First-principles data

As measured, BaS3 (P-421m) has an optical gap of 2.6 eV (give or take 0.1, at room temperature, from a Tauc plot of transmittance, on a polycrystalline film). With HSE06, we obtain for orthorhombic BaS₃ in Aea2 (+2.4% uniaxial deformation along [010], cell otherwise fixed) a computed smallest direct gap of 2.219 eV.
Calculations on orthorhombic perovskite YInO₃ with DD-r2SCANH yield a computed smallest direct gap of 5.334 eV.
With PBEsol+SOC, we obtain for tetragonal AcSBr in P4/nmm a computed smallest direct gap of 3.332 eV.
Calculations on cubic LiScRhSb in F4̄3m with HSE06 yield a computed smallest direct gap of 1.483 eV.